## Sc3RhCo2Ge3 (space group No. 38)
PET-OMat-S (machine-learned potential) results
V/N: 15.8 A^3/atom

## Ta3NbCo8 (space group P-4m2), neutral Ta vacancy (next to 12 Co, 2 Nb and 2 Ta), 24-atom cell
r2SCAN meta-GGA results
electronic density of states near the Fermi level (within about 0.4 eV): 1.072 states/eV per atom
spin polarization P close to the Fermi level: -12.77 %
total spin magnetic moment of the cell: 23.67 Bohr magnetons
maximum atom-resolved spin moment: 1.607 Bohr magnetons

## Sr2AuSb (space group No. 123)
SOGGA results
electronic density of states near the Fermi level (within about 0.4 eV): 0.331 states/eV per atom

## Cr2Pd2C, slab cut parallel to the (10-11) plane, ~7 Å thick, indexed on the ordered crystal's axes, outermost Cr replaced by Ti
r2SCAN meta-GGA results
vacuum work function: 3.91 eV

## Sc2ZnAl3 (space group Pmm2), neutral Zn vacancy, 36-atom cell, from the pure elements
HSE06 hybrid DFT results
remark: doubtful: it includes the strain energy of another functional's geometry
energy of formation: 1.66 eV

## ScAg2O4 (space group No. 88)
r2SCAN meta-GGA results
V/N: 11.6 A^3/atom

## Fr3IrF6 (space group No. 225), (110)-oriented surface, film thickness 13.6 Å
BEEF-vdW results
remark: doubtful: it includes the strain energy of another functional's geometry
specific surface energy: 0.24 J/m^2

## LaPdSb2 (space group No. 129), (100)-oriented surface, film thickness 9.0 Å
HSE06 hybrid DFT results
vacuum work function: 3.79 eV

## rhombohedral bismuth ferrite (space group No. 161)
HSE06 hybrid DFT results
computed largest gap near EF: 3.520 eV
computed highest occupied to lowest unoccupied eigenvalue gap: 3.520 eV
maximum atom-resolved spin moment: 4.065 Bohr magnetons
measured: ordered moment = 3.75 μB (R3c, for Fe)

## MgCdS2 (space group No. 8)
vdW-DF-cx results
V/N: 24.3 A^3/atom

## SrNiSi2 (space group R3m)
PET-OMat-S (machine-learned potential) results
G_VRH: 42.64 GPa
polycrystalline Young's modulus (Hill): 108.3 GPa
C11: 160.0 GPa
C12: 78.95 GPa
C13: 32.99 GPa
C33: 118.4 GPa

## silver gallium telluride (AgGaTe2) (space group No. 160), (11-20)-oriented surface, film thickness 6.7 Å
HSE06 hybrid DFT results
remark: doubtful: it includes the strain energy of another functional's geometry
specific surface energy: 0.14 J/m^2

## α-Zr2N2S, point defect C_N, 1 of 12 replaced
HSE06 hybrid DFT results
remark: doubtful: the k-mesh, or the interpolation on it, may be too coarse
computed largest gap near EF: 0.963 eV
measured: Zr2N2S (P63/mmc): optical gap = 2.9 eV (film, nanostructure, 99 nm, ellipsometry)

## α-manganese(III) oxide (space group No. 206), neutral point defect H_i, 40 atoms per supercell
r2SCAN meta-GGA results
computed highest occupied to lowest unoccupied eigenvalue gap: 0.000 eV

## Cd4ZnSeTe4 (space group No. 160)
r2SCAN meta-GGA results
unit-cell edge length a: 4.511 Å
c-axis lattice parameter: 55.46 Å
mass per unit volume: 5.629 g/cm3
average distance from each atom to its closest neighbor: 2.727 Å
smallest interatomic separation: 2.646 Å

## Ta3Mo (space group No. 51), (100)-oriented surface, film thickness 11.5 Å
WC results
vacuum work function: 4.79 eV

## CuAg3Al3 (space group No. 146)
PET-MAD-S 1.6 (machine-learned potential) results
formation enthalpy: -0.02 eV/atom

## U2AsN2 (space group No. 164)
AM05+SOC results
electronic density of states near the Fermi level (within about 0.4 eV): 1.421 states/eV per atom
maximum atom-resolved spin moment: 0.976 Bohr magnetons
maximum absolute site-resolved orbital moment m_orb: 1.535 Bohr magnetons
measured: ordered moment = 1.3 μB (for U, 4.2 K)

## Sc3Ru3BP2 (space group P-62m), (10-10) surface, 22.6 Å film
HSE12s results
remark: doubtful: it includes the strain energy of another functional's geometry
specific surface energy: 2.34 J/m^2

## Ag2CuSn (space group Pmmn)
r2SCAN meta-GGA results
unit-cell edge length a: 4.658 Å
b-axis length: 5.727 Å
c-axis lattice parameter: 5.191 Å

## Ti2Nb5Mo (space group No. 139), (100)-oriented surface, film thickness 9.1 Å
DFT (PBEsol) results
computed Eg: 0.00 eV

## SrPd4Si4 (space group No. 87), (100)-oriented surface, film thickness 8.3 Å
DFT (PBEsol) results
specific surface energy: 1.37 J/m^2

## Sc2Mn2CSi2 (space group No. 139)
r2SCAN+rVV10 results
electronic density of states near the Fermi level (within about 0.4 eV): 0.755 states/eV per atom
spin polarization P close to the Fermi level: 8.02 %
maximum atom-resolved spin moment: 2.024 Bohr magnetons

## TaPt2 (space group No. 71), (110)-oriented surface, film thickness 11.4 Å
r2SCAN meta-GGA results
electronic density of states near the Fermi level (within about 0.2 eV): 0.460 states/eV per atom

## Ti6Ni3AgAl2 (space group No. 107)
r2SCAN meta-GGA results
electronic density of states near the Fermi level (within about 0.4 eV): 1.058 states/eV per atom

## HfPd4Te5Se5 (space group No. 156)
HSE06 hybrid DFT results
electronic density of states near the Fermi level (within about 0.4 eV): 0.315 states/eV per atom

## Ti2IrAl3 (space group No. 194), neutral point defect V_Ti, 36 atoms per supercell
r2SCAN meta-GGA results
electronic density of states near the Fermi level (within about 0.4 eV): 0.644 states/eV per atom
spin polarization P close to the Fermi level: 14.75 %
total spin magnetic moment of the cell: 11.08 Bohr magnetons
maximum atom-resolved spin moment: 0.965 Bohr magnetons

## IrRhCo2 (space group No. 119), (100)-oriented surface, film thickness 7.2 Å
r2SCAN meta-GGA results
net magnetization: 1.38 μB per atom

## V4AuSiC2 (space group No. 187), neutral point defect Si_Au, 32 atoms per supercell
r2SCAN meta-GGA results
mean outward relaxation of the nearest neighbours around the defect: -0.017 Å
maximum atomic displacement in the host lattice: 0.042 Å

## Ti2Te (space group No. 139), neutral point defect V_Ti, 27 atoms per supercell
r2SCAN meta-GGA results
mean outward relaxation of the nearest neighbours around the defect: 0.011 Å
maximum atomic displacement in the host lattice: 0.139 Å

## PtPd2Au (space group No. 12)
DFT (PBEsol) results
remark: doubtful: it relaxed to a cell whose proportions differ from the given one's by over 8%
elastic-constant Debye temperature TD: 248.5 K

## Ga2SeS4 (space group No. 87)
r2SCAN meta-GGA results
remark: doubtful
average electron effective mass: 0.36 mₑ